Calculated properties

1. CaI2 (P-3m1, no. 164): SCAN cell volume per atom 42.0 A^3/atom
2. bixbyite-type S3Tm2: HSE06 hybrid DFT cell volume per atom 24.4 A^3/atom; vs lab value: volume 24.35 Å³/atom (diffraction)
3. CeK2O8P2 (I41/amd, no. 141): RPBE cell volume per atom 17.1 A^3/atom; vs lab value: volume 15.86 Å³/atom (diffraction)
4. rhombohedral SbI3 (R-3): GGA-PBE cell volume per atom 49.3 A^3/atom; vs lab value: volume 42.20 Å³/atom (diffraction)
5. antiferroelectric CKN: r2SCAN0 cell volume per atom 22.5 A^3/atom
6. I6Pb5S2 (C2/m, no. 12): LAK cell volume per atom 39.8 A^3/atom; vs lab value: volume 35.26 Å³/atom (diffraction)
7. B2H4O4 (P21/c, no. 14): DFT-LDA cell volume per atom 7.9 A^3/atom; vs lab value: volume 8.98 Å³/atom (273 K, diffraction)
8. delta-Er2S3: r2SCAN meta-GGA cell volume per atom 23.1 A^3/atom; vs lab value: volume 22.95 Å³/atom (diffraction)